Nb2CN (P-3m1), +0.75% biaxial strain in the (10-10) plane / DFT-r2SCAN / c-axis length 16.56 angstrom / volumetric mass density 7.963 g/cm3 / ⟨d_NN⟩ 2.202 angstrom / minimum distance from C to its nearest neighbors 2.170 angstrom / longest C–neighbour distance in the first coordination sphere 2.254 angstrom / lattice strain Δd/d_0 of the (10-10) planes -0.461 %
Mg2Cu (P4/mmm) / EAM (force field) / cell volume per atom 23.1 Å^3/atom; vs expt.: Mg2Cu (Fddd): volume 18.22 Å³/atom (diffraction)